First-principles data

* A7 phosphorus in R-3m, #166, uniaxial strain ε = -1% along [1-100]: PBEsol+D3(BJ) electronic density of states near the Fermi level (within about 0.2 eV) 0.195 states/eV per atom, average electron speed at the Fermi level 6.353 10⁵ m/s
* Sc4Po3Te in Pm-3m, #221: HSE06 electronic density of states near the Fermi level (within about 0.2 eV) 0.821 states/eV per atom, Hill shear modulus 19.61 GPa, VRH-averaged elastic modulus E 53.28 GPa, C11 152.7 GPa, C12 17.86 GPa, C44 5.62 GPa
* IrPt2PdSi4 (iridium platinum palladium silicide) in Pm, #6: LDA electronic density of states near the Fermi level (within about 0.2 eV) 0.224 states/eV per atom
* Hf-Co-Al compound Hf3Co4Al in R-3m, #166, using the Hf3Ru4Al cell parameters: v2-sregTM electronic density of states near the Fermi level (within about 0.2 eV) 0.306 states/eV per atom, spin polarisation near the Fermi level 91.05 %, largest atomic spin magnetic moment 1.178 Bohr magnetons
* Sc2SbTe in R-3m, #166: PBEsol electronic density of states near the Fermi level (within about 0.2 eV) 0.504 states/eV per atom, average electron speed at the Fermi level 5.033 10⁵ m/s, Hill shear modulus 38.52 GPa, VRH-averaged elastic modulus E 97.56 GPa, C11 118.8 GPa, C12 37.61 GPa
* L12 Ni3Fe in Pm-3m: r2SCAN-L electronic density of states near the Fermi level (within about 0.2 eV) 0.707 states/eV per atom, average electron speed at the Fermi level 3.175 10⁵ m/s, spin polarisation near the Fermi level -60.43 %, largest atomic spin magnetic moment 2.973 Bohr magnetons; vs experiment: ordered moment 3.1 μB (single crystal, for Fe, 300 K, atomically ordered, neutron scattering)
* Nb4InGaC2 in P-6m2, -2.4% biaxial strain in the (0001) plane: revTPSS electronic density of states near the Fermi level (within about 0.2 eV) 0.425 states/eV per atom
* Mn-Co-Fe compound Mn2CoFe3 in Cmmm, #65: SOGGA electronic density of states near the Fermi level (within about 0.2 eV) 1.497 states/eV per atom, spin polarisation near the Fermi level 2.51 %, largest atomic spin magnetic moment 1.043 Bohr magnetons
* In-Co-Sn compound In2CoSn in F-43m, #216: rev-vdW-DF2 electronic density of states near the Fermi level (within about 0.2 eV) 1.050 states/eV per atom, average electron speed at the Fermi level 3.891 10⁵ m/s
* Ir-Sn compound IrSn2 in Fm-3m, #225: OFR2 electronic density of states near the Fermi level (within about 0.2 eV) 0.442 states/eV per atom, average electron speed at the Fermi level 7.532 10⁵ m/s
* La-Ag-Cd-Ga compound La4Ag2CdGa in R-3m, #166: PBEsol electronic density of states near the Fermi level (within about 0.2 eV) 1.177 states/eV per atom
* Zr-Pt compound ZrPt2 in Immm, #71: PBEsol electronic density of states near the Fermi level (within about 0.2 eV) 0.604 states/eV per atom, average electron speed at the Fermi level 3.752 10⁵ m/s, Hill shear modulus 46.74 GPa, VRH-averaged elastic modulus E 130.4 GPa, Hill-averaged Poisson ratio 0.395
* Na4IrS4 (sodium iridium sulfide) in C2/m, #12: optB88-vdW (remark: not the ground state) electronic density of states near the Fermi level (within about 0.2 eV) 0.571 states/eV per atom, spin polarisation near the Fermi level -34.24 %, largest atomic spin magnetic moment 1.213 Bohr magnetons
* AuNiP (gold nickel phosphide) in P4/nmm, #129, using the RhNiP cell parameters: HSEsol electronic density of states near the Fermi level (within about 0.2 eV) 0.407 states/eV per atom
* Pd2Si in P-62m, +1.5% uniaxial strain along [11-20]: PBEsol electronic density of states near the Fermi level (within about 0.2 eV) 0.204 states/eV per atom, strain energy 1.043 meV atom⁻¹, axial stress under uniaxial loading (tensile positive) 1.484 GPa
* rutile tantalum dioxide, -3.6% biaxial strain in (110), no Poisson relaxation: TPSS electronic density of states near the Fermi level (within about 0.2 eV) 0.328 states/eV per atom
* TiNbAlC (titanium niobium aluminum carbide) in P-3m1, #164: PBEsol electronic density of states near the Fermi level (within about 0.2 eV) 0.305 states/eV per atom
* CrV3P4 (chromium vanadium phosphide) in Pm, #6, -1% isotropic strain within the (001) plane: r2SCAN+rVV10 (remark: doubtful: the average over energy may be far from the value at the Fermi level itself, and can even change the other way) electronic density of states near the Fermi level (within about 0.2 eV) 0.510 states/eV per atom
* FeIr3Ga2 in P4/mmm, +2% biaxial strain in the (110) plane: LDA electronic density of states near the Fermi level (within about 0.2 eV) 0.534 states/eV per atom, spin polarisation near the Fermi level -47.47 %, largest atomic spin magnetic moment 3.050 Bohr magnetons
* B2 ZnY in Pm-3m, #221: r2SCAN electronic density of states near the Fermi level (within about 0.2 eV) 0.902 states/eV per atom, average electron speed at the Fermi level 3.861 10⁵ m/s, Hill shear modulus 38.82 GPa, VRH-averaged elastic modulus E 97.28 GPa, C11 101.0 GPa, C12 47.94 GPa; vs experiment: C11 94 GPa, C12 46.5 GPa (single crystal, single-crystal measurement)
* TaSn2SSe5 in P3m1, -2.25% biaxial strain in the (0001) plane: r2SCAN+D3(BJ) electronic density of states near the Fermi level (within about 0.2 eV) 0.244 states/eV per atom, strain energy 12.53 meV atom⁻¹, direction-averaged in-plane stress σip (positive for tension) -3.788 GPa
* La-Rh-Au-In compound La4RhAu2In in R-3m, #166: PBEsol electronic density of states near the Fermi level (within about 0.2 eV) 0.725 states/eV per atom
* Ba-Mn-Sn compound BaMn2Sn2 in I4/mmm, #139: WC electronic density of states near the Fermi level (within about 0.2 eV) 0.410 states/eV per atom, largest atomic spin magnetic moment 3.523 Bohr magnetons
* Nb3Cr in C2/m: optB88-vdW electronic density of states near the Fermi level (within about 0.2 eV) 0.983 states/eV per atom, average electron speed at the Fermi level 4.300 10⁵ m/s
* Ca-Co-Cu compound Ca2Co2Cu in Immm, #71: WC electronic density of states near the Fermi level (within about 0.2 eV) 0.902 states/eV per atom, spin polarisation near the Fermi level -41.78 %, largest atomic spin magnetic moment 1.006 Bohr magnetons
* MgZnPt6 in Fm-3m, -2.4% biaxial strain in the (111) plane: r2SCAN electronic density of states near the Fermi level (within about 0.2 eV) 0.827 states/eV per atom, strain energy 23.75 meV atom⁻¹, direction-averaged in-plane stress σip (positive for tension) -11.36 GPa
* Ir-Cu compound IrCu4 in Immm, #71, using the IrNi4 cell parameters: TASK electronic density of states near the Fermi level (within about 0.2 eV) 0.592 states/eV per atom
* In4AlPSb4 in R3m, #160: PBEsol electronic density of states near the Fermi level (within about 0.2 eV) 0.048 states/eV per atom
* Rh-Pt-Cu compound Rh6PtCu in C2/m, #12: r2SCAN+rVV10 electronic density of states near the Fermi level (within about 0.2 eV) 1.192 states/eV per atom
* Pt-Pd-Zn compound PtPd4Zn5 in P4/mmm, #123: MN15-L electronic density of states near the Fermi level (within about 0.2 eV) 0.301 states/eV per atom
* ScPt5As (scandium platinum arsenide) in P4/mmm, #123: WC electronic density of states near the Fermi level (within about 0.2 eV) 0.243 states/eV per atom
* Mg-Pd-Hg compound MgPd5Hg2 in I4/mmm, #139: r2SCAN electronic density of states near the Fermi level (within about 0.2 eV) 0.170 states/eV per atom, Hill shear modulus 38.37 GPa, VRH-averaged elastic modulus E 105.2 GPa, C11 197.6 GPa, C12 78.65 GPa, C13 130.7 GPa